Benchmark for PdC10N2H10I2 (C2/m)

Volume. In the lab it is 13.68 Å³/atom (293 K, diffraction). Calculations give 12.71 Å³/atom with r²SCAN+rVV10.